Simulation summary

formula & space group & case & theory & result & lab value \\
\hline
orthorhombic Ca$_{3}$OSi & #74 & -3.6% strain along [010], no Poisson relaxation & DFT-HSE06 & calculated smallest direct gap 0.299 eV; energy relative to the unstrained cell 12.38 meV/atom; uniaxial stress, positive in tension -5.641 GPa & unstrained Ca3OSi (Imma): band gap 0.87 eV (powder, diffuse reflectance) \\
rhombohedral CdLuOP & #166 & - & DFT-HSE06 & calculated smallest direct gap 1.286 eV & - \\
monoclinic ordered Sn$_{0.25}$Ge$_{0.75}$S & #6 & same cell size and shape as SnGe$_{3}$Se$_{4}$ & N12-SX & calculated smallest direct gap 2.193 eV & Sn0.25Ge0.75S (Pnma): smallest direct gap 1.43 eV (nanostructure, diffuse reflectance) \\
spinel Zn2SnO4 & Fd-3m & - & HSEsol+SOC & calculated smallest direct gap 2.371 eV & - \\
orthorhombic Cd$_{2}$HgTe$_{4}$Zn & #25 & - & B1WC & calculated smallest direct gap 1.216 eV & - \\
tetragonal Cl$_{4}$I$_{2}$Rb$_{2}$Te & #139 & at 4.5 gigapascals & CAM-B3LYP & calculated smallest direct gap 4.932 eV & - \\
monoclinic AgLaSe$_{4}$Sr$_{2}$ & #10 & same cell size and shape as NaSr$_{2}$LaSe$_{4}$ & DFT-HSE06 & calculated smallest direct gap 2.355 eV & - \\
HfTi2GeO8 & Cmm2 & - & LC-ωPBE & calculated smallest direct gap 8.794 eV & - \\
wurtzite InP & P63mc & +0.5% uniaxial strain along [1-100] & B3PW91 & calculated smallest direct gap 1.614 eV & InP (P63mc): band gap 1.42 eV (nanostructure, 300 K, photoluminescence) \\
ScAl4As5 & I-4 & - & DD-RSH-CAM & calculated smallest direct gap 2.675 eV & - \\
rhombohedral GeSbScSe$_{4}$ & #160 & - & HSEsol & calculated smallest direct gap 0.427 eV & - \\
tetragonal Al$_{2}$InP$_{3}$ & #119 & - & DFT-HSE06 & calculated smallest direct gap 2.545 eV & - \\
orthorhombic ordered Mg$_{0.5}$Zn$_{0.5}$O & #59 & - & DFT-HSE06 & calculated smallest direct gap 4.748 eV & Mg0.5Zn0.5O (alloy, P63mc): band gap 4.5 eV (film) \\
Ga2AlP2Bi & I-4m2 & on the lattice of Ga2AlP2Sb & r2SCAN0 & calculated smallest direct gap 1.498 eV & - \\
zincblende SeZn & #216 & +1.8% [110]/[001] shear strain & HSEsol & calculated smallest direct gap 2.223 eV & unstrained SeZn (F-43m): band gap 2.8 eV (0 K) \\
trigonal Se$_{2}$TeZn$_{3}$ & #156 & - & MS-B86bl & calculated smallest direct gap 0.722 eV & - \\
tetragonal Pb$_{3}$SnTe$_{4}$ & #123 & - & DFT (LDA) & calculated smallest direct gap 0.148 eV & - \\
rhombohedral Al$_{4}$BP$_{5}$ & #160 & - & DFT-HSE06 & calculated smallest direct gap 1.882 eV; hole mass (harmonic mean over directions) 0.352 m_e & - \\
tetragonal AlCuTe$_{2}$ & #122 & (001)-plane biaxial strain: -2.4% & PBEsol+D3 & calculated smallest direct gap 1.457 eV & unstrained AlCuTe2 (I-42d): band gap 2.06 eV (approximate) \\
Cd2PbS2Te & P3m1 & - & PBEsol+D3 & calculated smallest direct gap 0.536 eV & - \\
monoclinic Li$_{2}$Se$_{4}$SnTh & #10 & - & DFT-HSE06 & calculated smallest direct gap 1.544 eV & - \\
monoclinic Ge$_{2}$SSe$_{3}$Sn$_{2}$ & #6 & (001)-plane biaxial strain: +3% & rVV10 & calculated smallest direct gap 0.961 eV & - \\
tetragonal F$_{4}$INO & #108 & at 3 gigapascals & r2SCAN+D4 & calculated smallest direct gap 1.275 eV & - \\
cubic Mg$_{6}$O$_{8}$Ti & #225 & -1.5% uniaxial deformation along [001] & DFT-HSE06 & calculated smallest direct gap 5.580 eV; energy relative to the unstrained cell 1.534 meV/atom; uniaxial stress, positive in tension -3.355 GPa & - \\